Calculated properties

[PBE+D3(BJ)] WSTe [R3m, no. 160], 2D sheet, 2 layers (remark: doubtful): ionization energy = 5.7 eV
[PBEsol] TaNbN2 [P-6m2, no. 187], neutral niobium vacancy (V(Nb)), 36-atom cell: electronic DOS in a window of about ±0.4 eV centered on the Fermi energy = 0.215 states/eV per atom
[PBE] α-potassium hydrogen fluoride [I4/mcm, no. 140]: one-third of the trace of the high-frequency dielectric tensor = 1.920, static refractive index n(0) averaged over directions = 1.386, extraordinary minus ordinary refractive index = -0.025 [observed: refractive index = 1.327 (at 589 nm, least principal value)]
[PBE] ZrW2 [I41/amd, no. 141], neutral tungsten antisite on the zirconium site (W(Zr)), under -2.4% of biaxial strain in the (001) plane, 24-atom cell: average outward displacement of the defect's nearest neighbors = -0.017 Å, largest host-atom relaxation distance = 0.025 Å
[PBEsol] Cu2Al3, (0001) film, about 10 Å thick, with Ta for the outermost Al: spin polarisation in the vicinity of the Fermi level = 15.68 %, largest atomic spin magnetic moment = 0.506 μB
[non-SCC DFTB (tight binding)] SiO2 [Cc]: volume = 14 Å^3/atom [observed: volume = 14.74 Å³/atom (diffraction)]
[PBEsol] HfSiC2 [R3m], B substituting for Si, 1 in 7 (remark: doubtful): total spin moment per cell = 0.302 μB, largest atomic spin magnetic moment = 0.042 μB
[mBJ] CaCdC2O6 [P21/c, no. 14] (remark: doubtful): electron band mass = 2.03 m_e